DFT results

SnTe2 (P63mc) by r2SCAN+D3(BJ) -> stiffness matrix element C44 7.89 GPa, ν_VRH 0.330
Mg2WMoN4 (P-6m2) by SevenNet-0 (machine-learned potential) -> stiffness matrix element C44 52.19 GPa, ν_VRH 0.372, v_L (polycrystal) 6.746 km s⁻¹, transverse sound velocity v_t of the polycrystalline aggregate 3.042 km s⁻¹, elastic Debye temperature θ_D 476.1 K
NiCo2Pd (P3m1) by PET-OMat-S (machine-learned potential) -> stiffness matrix element C44 64.76 GPa, ν_VRH 0.308, v_L (polycrystal) 5.493 km s⁻¹, transverse sound velocity v_t of the polycrystalline aggregate 2.894 km s⁻¹, elastic Debye temperature θ_D 419.3 K
NbC (Fm-3m), on the lattice of HfC by DFT-PBEsol -> stiffness matrix element C44 150.3 GPa, ν_VRH 0.182, v_L (polycrystal) 7.595 km s⁻¹, transverse sound velocity v_t of the polycrystalline aggregate 4.734 km s⁻¹, elastic Debye temperature θ_D 673.9 K [observed: unstrained NbC (Fm-3m): Poisson's ratio = 0.22 (298 K), Debye temperature = 790 K (calorimetric, T³ term of the low-temperature heat capacity); unstrained NbC (rock salt, Fm-3m): C44 = 150 GPa (single crystal)]
Nb2W3Mo4 (P-3m1) by MACE-MPA-0 (machine-learned potential) -> stiffness matrix element C44 157.0 GPa, ν_VRH 0.328, v_L (polycrystal) 6.235 km s⁻¹, transverse sound velocity v_t of the polycrystalline aggregate 3.155 km s⁻¹, elastic Debye temperature θ_D 415.0 K
CoMnF6 (R-3) by CHGNet 0.3.0 (machine-learned potential) -> stiffness matrix element C44 37.21 GPa, ν_VRH 0.220, v_L (polycrystal) 4.088 km s⁻¹, transverse sound velocity v_t of the polycrystalline aggregate 2.449 km s⁻¹, elastic Debye temperature θ_D 346.9 K
Sc2FeIr (P4/mmm) by MACE-MPA-0 (machine-learned potential) -> stiffness matrix element C44 58.07 GPa, ν_VRH 0.305, v_L (polycrystal) 4.765 km s⁻¹, transverse sound velocity v_t of the polycrystalline aggregate 2.524 km s⁻¹, elastic Debye temperature θ_D 332.3 K
Co4Ru5 (I4/mmm) by SevenNet-0 (machine-learned potential) -> stiffness matrix element C44 31.42 GPa, ν_VRH 0.455, v_L (polycrystal) 4.831 km s⁻¹, transverse sound velocity v_t of the polycrystalline aggregate 1.387 km s⁻¹, elastic Debye temperature θ_D 202.4 K
Al2GeS (I-42d) by MACE-MPA-0 (machine-learned potential) -> stiffness matrix element C44 30.87 GPa, ν_VRH 0.349, v_L (polycrystal) 5.882 km s⁻¹, transverse sound velocity v_t of the polycrystalline aggregate 2.829 km s⁻¹, elastic Debye temperature θ_D 336.3 K
Mo3Al4 (I4/mmm) by PET-OMAD-S (machine-learned potential) -> stiffness matrix element C44 113.4 GPa, ν_VRH 0.372
Y6TaO12 (R-3) by MACE-MPA-0 (machine-learned potential) -> stiffness matrix element C44 62.50 GPa, ν_VRH 0.303, v_L (polycrystal) 6.367 km s⁻¹, transverse sound velocity v_t of the polycrystalline aggregate 3.384 km s⁻¹, elastic Debye temperature θ_D 467.2 K
Sc2MnFeIr2Al2 (P-4m2) by DFT-PBEsol -> stiffness matrix element C44 103.3 GPa, ν_VRH 0.273, v_L (polycrystal) 5.404 km s⁻¹, transverse sound velocity v_t of the polycrystalline aggregate 3.021 km s⁻¹, elastic Debye temperature θ_D 411.9 K
Fe6C3N2 (R-3m), on the lattice of Al6C3N2 by MACE-MPA-0 (machine-learned potential) -> stiffness matrix element C44 29.66 GPa, ν_VRH 0.426, v_L (polycrystal) 4.636 km s⁻¹, transverse sound velocity v_t of the polycrystalline aggregate 1.666 km s⁻¹, elastic Debye temperature θ_D 249.3 K
Hg2Cd3SSe4 (R3m) by PET-MAD-S 1.6 (machine-learned potential) -> stiffness matrix element C44 12.45 GPa, ν_VRH 0.364, v_L (polycrystal) 3.284 km s⁻¹, transverse sound velocity v_t of the polycrystalline aggregate 1.519 km s⁻¹, elastic Debye temperature θ_D 166.8 K
ZrRuZn5 (P4/mmm) by PET-OMat-S (machine-learned potential) -> stiffness matrix element C44 54.97 GPa, ν_VRH 0.334, v_L (polycrystal) 4.491 km s⁻¹, transverse sound velocity v_t of the polycrystalline aggregate 2.240 km s⁻¹, elastic Debye temperature θ_D 289.9 K
K3MnCl5 (I4/mcm) by PET-OMat-S (machine-learned potential) -> stiffness matrix element C44 8.07 GPa, ν_VRH 0.295, v_L (polycrystal) 3.180 km s⁻¹, transverse sound velocity v_t of the polycrystalline aggregate 1.716 km s⁻¹, elastic Debye temperature θ_D 183.6 K
Ta5WRu4 (P4/mmm) by PET-OMat-S (machine-learned potential) (remark: doubtful: the cell is unstable against strain in DFT) -> stiffness matrix element C44 73.63 GPa, ν_VRH 0.393
NaLiZnTe2 (P3m1) by SevenNet-0+D3(BJ) (machine-learned potential) -> stiffness matrix element C44 9.89 GPa, ν_VRH 0.323, v_L (polycrystal) 3.093 km s⁻¹, transverse sound velocity v_t of the polycrystalline aggregate 1.582 km s⁻¹, elastic Debye temperature θ_D 180.4 K
ScInPbCl6 (P312) by SevenNet-l3i5 (machine-learned potential) -> stiffness matrix element C44 5.11 GPa, ν_VRH 0.366, v_L (polycrystal) 2.499 km s⁻¹, transverse sound velocity v_t of the polycrystalline aggregate 1.148 km s⁻¹, elastic Debye temperature θ_D 119.8 K
V6CuTeSe (P-6) by SevenNet-l3i5 (machine-learned potential) (remark: doubtful: it relaxed to a cell whose proportions differ from the given one's by over 8%) -> stiffness matrix element C44 52.38 GPa, ν_VRH 0.383, v_L (polycrystal) 5.317 km s⁻¹, transverse sound velocity v_t of the polycrystalline aggregate 2.316 km s⁻¹, elastic Debye temperature θ_D 317.8 K
W2Zr3C5 (R-3m) by PET-OMat-S (machine-learned potential) -> stiffness matrix element C44 192.8 GPa, ν_VRH 0.243, v_L (polycrystal) 7.010 km s⁻¹, transverse sound velocity v_t of the polycrystalline aggregate 4.086 km s⁻¹, elastic Debye temperature θ_D 590.7 K
Nb2Ta5 (I4/mmm) by MACE-MPA-0 (machine-learned potential) -> stiffness matrix element C44 11.28 GPa, ν_VRH 0.447, v_L (polycrystal) 3.908 km s⁻¹, transverse sound velocity v_t of the polycrystalline aggregate 1.207 km s⁻¹, elastic Debye temperature θ_D 155.3 K
SrGa2PtO6 (R-3) by MACE-MPA-0 (machine-learned potential) -> stiffness matrix element C44 25.11 GPa, ν_VRH 0.304, v_L (polycrystal) 5.119 km s⁻¹, transverse sound velocity v_t of the polycrystalline aggregate 2.714 km s⁻¹, elastic Debye temperature θ_D 375.0 K
Sc2GaAl3 (R-3m) by PET-MAD-S 1.6 (machine-learned potential) -> stiffness matrix element C44 77.21 GPa, ν_VRH 0.202, v_L (polycrystal) 7.172 km s⁻¹, transverse sound velocity v_t of the polycrystalline aggregate 4.385 km s⁻¹, elastic Debye temperature θ_D 555.6 K
FePd6Cu (P4/mmm) by EAM (force field) -> stiffness matrix element C44 79.18 GPa, ν_VRH 0.368, v_L (polycrystal) 4.823 km s⁻¹, transverse sound velocity v_t of the polycrystalline aggregate 2.204 km s⁻¹, elastic Debye temperature θ_D 306.3 K
Zn3SeTe2 (I-4m2) by Stillinger-Weber (force field) -> stiffness matrix element C44 31.36 GPa, ν_VRH 0.320, v_L (polycrystal) 4.310 km s⁻¹, transverse sound velocity v_t of the polycrystalline aggregate 2.216 km s⁻¹, elastic Debye temperature θ_D 247.8 K
Sr2PtLi (R3m) by PET-MAD-S 1.6 (machine-learned potential) -> stiffness matrix element C44 8.12 GPa, ν_VRH 0.284, v_L (polycrystal) 2.876 km s⁻¹, transverse sound velocity v_t of the polycrystalline aggregate 1.579 km s⁻¹, elastic Debye temperature θ_D 163.5 K
LiCdBN2 (I-4m2), on the lattice of LiMgBN2 by hybrid DFT (HSE06) -> stiffness matrix element C44 -20.81 GPa
Hf2NbGe2 (P4/mbm) by MACE-MPA-0 (machine-learned potential) -> stiffness matrix element C44 112.3 GPa, ν_VRH 0.240, v_L (polycrystal) 5.057 km s⁻¹, transverse sound velocity v_t of the polycrystalline aggregate 2.958 km s⁻¹, elastic Debye temperature θ_D 373.0 K
Cd4HgSe5 (I4/mmm) by PET-OMat-S (machine-learned potential) -> stiffness matrix element C44 24.27 GPa, ν_VRH 0.300, v_L (polycrystal) 3.592 km s⁻¹, transverse sound velocity v_t of the polycrystalline aggregate 1.919 km s⁻¹, elastic Debye temperature θ_D 221.4 K
MoAlO2 (R-3m) by PET-MAD-S 1.6 (machine-learned potential) -> stiffness matrix element C44 119.8 GPa, ν_VRH 0.299, v_L (polycrystal) 8.206 km s⁻¹, transverse sound velocity v_t of the polycrystalline aggregate 4.393 km s⁻¹, elastic Debye temperature θ_D 654.3 K
Sc4Au3Cu (P4/mmm) by MACE-MPA-0 (machine-learned potential) -> stiffness matrix element C44 46.55 GPa, ν_VRH 0.293, v_L (polycrystal) 3.877 km s⁻¹, transverse sound velocity v_t of the polycrystalline aggregate 2.097 km s⁻¹, elastic Debye temperature θ_D 260.4 K